Computed values

compound & space group & theory & remark & result & measured \\
\hline
CoGe$_{2}$ (cobalt digermanide) & #12 & DFT-PBEsol & - & volume 14.1 A^3/atom & - \\
Sc4CoCu3 & P4/mmm & DFT-PBEsol & doubtful & largest local magnetic moment (spin contribution) 0.502 μ_B & - \\
Hf$_{3}$Fe & #63 & DFT-PBEsol & - & average DOS within approximately ±0.2 eV of the Fermi level 1.066 states/eV per atom & - \\
ZnSiO$_{3}$ (zinc metasilicate) & #63 & SevenNet-l3i5 (machine-learned potential) & - & volume 8.7 A^3/atom & ZnSiO3 (C2/c): volume = 11.05 Å³/atom (diffraction) \\